NbBr2F [C2/m]; rev-vdW-DF2; volume: 24 Å3/atom
Li-Nb-Al compound LiNbAl2 [I4/mmm]; r2SCAN meta-GGA; volume: 16 Å3/atom
ZrTa2Tc2Os [P4mm]; r2SCAN meta-GGA; volume: 16 Å3/atom
Tl2Sr2CuO6 (thallium strontium copper oxide) [I4/mmm]; r2SCAN meta-GGA; volume: 15 Å3/atom
NaNbWO6 [P1]; r2SCAN meta-GGA; volume: 13 Å3/atom
CaIn2Te (calcium indium telluride) [P4/mmm]; r2SCAN+rVV10; volume: 30 Å3/atom
SrAs (strontium arsenide) [P-62m]; DFT (PBEsol); volume: 30 Å3/atom
FrGeCl3 [Cmc21]; r2SCAN+rVV10; volume: 31 Å3/atom
Ba2PdTe (barium palladium telluride) [R-3m]; r2SCAN+rVV10; volume: 38 Å3/atom
Ba2CrO4F2 [C2]; r2SCAN+rVV10; volume: 18 Å3/atom
Li-Ni-Al compound LiNi2Al4 [R-3m]; r2SCAN meta-GGA; volume: 13 Å3/atom
La2ON [R-3m]; r2SCAN+rVV10; volume: 18 Å3/atom
LaPt2Cd2 [I4/mmm]; DFT (PBEsol); volume: 21 Å3/atom
BaTiB2O6 [Pmn21]; r2SCAN meta-GGA; volume: 13 Å3/atom; vs observed: BaTiB2O6 (R-3): volume 11.92 Å³/atom (diffraction)
Cu2BeZn [P4/mmm]; r2SCAN meta-GGA; volume: 11 Å3/atom
CsHBr2Cl2 [C2/m]; vdW-DF-cx; volume: 29 Å3/atom